Calculations on CrTi8 (I4/mmm) with mBEEF yield a density of states N(E) averaged over approximately EF ± 0.2 eV of 1.770 states/eV per atom.
With vdW-DF2, we obtain for γ′-trinickel aluminide (Pm-3m) (-0.8% uniaxial strain parallel to [111]) a density of states N(E) averaged over approximately EF ± 0.2 eV of 0.956 states/eV per atom, a ⟨vF⟩ of 2.321 10⁵ m/s, a spin polarization near the Fermi level of -43.96 %, a largest single-site spin moment (m_max) of 0.243 Bohr magnetons, a strain energy of 0.591 meV/atom and an applied uniaxial stress (σ > 0 for tension) of -1.958 GPa. Experimentally, unstrained Ni3Al (cubic Cu3Au type (L1_2), Pm-3m) has an ordered moment of 0.075 μB (for Ni, magnetisation).
Calculations on La2NiSnO6 (P4/mmm) (at 4.5 GPa) with LDA yield a density of states N(E) averaged over approximately EF ± 0.2 eV of 0.150 states/eV per atom, a spin polarization near the Fermi level of 1.95 % and a largest single-site spin moment (m_max) of 0.453 Bohr magnetons.
Calculations on Fe5ZrB2 (Immm) (ferromagnetic) with PBEsol yield a density of states N(E) averaged over approximately EF ± 0.2 eV of 0.691 states/eV per atom, a spin polarization near the Fermi level of -25.55 % and a largest single-site spin moment (m_max) of 1.853 Bohr magnetons.
With r2SCAN+SOC, we obtain for Hf3B2N (P-3m1) (-2.4% uniaxial strain parallel to [0001]) a density of states N(E) averaged over approximately EF ± 0.2 eV of 0.251 states/eV per atom.
Calculations on Hf4Ru3Zn (P4/mmm) (at 2 GPa) with r2SCAN yield a density of states N(E) averaged over approximately EF ± 0.2 eV of 0.220 states/eV per atom.
Calculations on AlPt4Mg3 (I4/mmm) with r2SCAN+SOC yield a density of states N(E) averaged over approximately EF ± 0.2 eV of 0.200 states/eV per atom.
With MS1, we obtain for Zr2TiC2 (Immm) a density of states N(E) averaged over approximately EF ± 0.2 eV of 0.494 states/eV per atom.
With HSE06, we obtain for HfTiAu2 (C2/m) (+2.4% uniaxial strain along [100]) a density of states N(E) averaged over approximately EF ± 0.2 eV of 0.312 states/eV per atom, a spin polarization near the Fermi level of 0.32 % and a largest single-site spin moment (m_max) of 1.304 Bohr magnetons.
With r2SCAN+rVV10, we obtain for MnPt2Co3 (C2/m) a density of states N(E) averaged over approximately EF ± 0.2 eV of 0.696 states/eV per atom, a spin polarization near the Fermi level of -54.09 % and a largest single-site spin moment (m_max) of 3.769 Bohr magnetons.
Calculations on USb2 (P4/nmm) with r2SCAN (remark: not the ground state) yield a density of states N(E) averaged over approximately EF ± 0.2 eV of 0.610 states/eV per atom, a largest single-site spin moment (m_max) of 2.110 Bohr magnetons and an energy difference ΔE with respect to the Pnma phase of 28.83 meV/atom. Experiment gives USb2 (P4/nmm) an ordered moment of 1.9 μB (single crystal, for U, elastic neutron scattering).
With PBEsol+SOC, we obtain for Zn2Os4HfGe (P4/mmm) a density of states N(E) averaged over approximately EF ± 0.2 eV of 0.828 states/eV per atom.